Calculated properties

crystal, symmetry, theory, result, lab value
Eu2TiSbO7, Ima2, r2SCAN, minimum titanium–oxygen bond distance d_min 1.82 Å; minimum antimony–oxygen bond distance d_min 1.98 Å; minimum europium–oxygen bond distance d_min 2.26 Å, -
KBaSiO3(OH), "P21, monoclinic", r2SCAN, [10−1] hole mass 3.5 m₀; hole effective mass at 3° from [101] 5.9 m₀; hole effective mass along b 6.2 m₀, -
CsCuAm2Se4, "Cmcm, orthorhombic", r2SCAN+rVV10, net spin moment 1.50 μ_B/atom, -
VAs2O7, "P21, monoclinic", r2SCAN+U, energy offset ΔE to the next same-spin valence band 0.00 eV, -
Ni2Rh9Cu, "P4/mmm, tetragonal", r2SCAN, average Bader volume of Ni 10.3 Å3; average Bader volume of Rh 14.2 Å3; average Bader volume of Cu 10.4 Å3, -
C4H9Br3FMnN, P21, r2SCAN+rVV10, formation energy from the elements -0.53 eV atom⁻¹, -
K3PdH5, "P4/mbm, tetragonal", HSE06, calculated VBM–CBM gap 4.14 eV, -
zinc metavanadate (ZnV2O6), "Amm2, orthorhombic", r2SCAN, V/N 14.8 Å³/atom, ZnV2O6 (C2): volume = 11.07 Å³/atom (diffraction)
K3In(AsO4)2, "C2/m, monoclinic", r2SCAN, hole effective mass at 19° from [101] 1.7 m₀; hole effective mass along b 2.1 m₀; hole effective mass at 10° from [10−1] 13 m₀, -
Hf2Pt9Sn, "P4/mmm, tetragonal", r2SCAN, Hf 5d orbital occupancy per atom 2.9; occupied Hf 5d band centre relative to EF -4.12 eV; Pt 5d orbital occupancy per atom 9.0; occupied Pt 5d band centre relative to EF -3.73 eV; Sn 5s orbital occupancy per atom 1.4; occupied Sn 5s band centre relative to EF -8.36 eV, -
Sc3Ag2Ga, "P4/mmm, tetragonal", r2SCAN, zz component of the Ag electric-field-gradient tensor in its principal axis system 1.23 ×10²¹ V/m²; η of the EFG at Ag 0.00; zz component of the Ga electric-field-gradient tensor in its principal axis system -2.64 ×10²¹ V/m²; η of the EFG at Ga 0.00; modulus of the gallium nuclear quadrupole coupling e²Qq/h 10.9 MHz; highest Ga NQR frequency 5.46 MHz, -
CsTl2MgCl5, "Immm, orthorhombic", r2SCAN+rVV10, VBM-referenced center of mass of the occupied Cl 3p partial DOS -1.86 eV, -
gold(I) phosphide (Au3P), "Pmmn, orthorhombic", r2SCAN, R(450 nm) 54 %; R(550 nm) 62 %; R(633 nm) 60 %; R(650 nm) 60 %, -
Pd3PtAl3Ge, "R3, rhombohedral", r2SCAN, "ε″ (interband, 0.5 eV) 12; ε″ (interband, 0.75 eV) 7.0; ε″ (interband, 1 eV) 20; ε″ (interband, 1.25 eV) 26; ε″ (interband, 1.5 eV) 28; ε″ (interband, 2 eV) 27", -
potassium thioarsenite (K3AsS3), "P213, cubic", r2SCAN+rVV10, minimum arsenic–sulfur bond distance d_min 2.27 Å; minimum potassium–sulfur bond distance d_min 3.10 Å, -
LiCaMoO4Cl, "P21/m, monoclinic", HSE06, calculated minimum direct band gap 5.65 eV; calculated E_gap with SO coupling 5.63 eV, -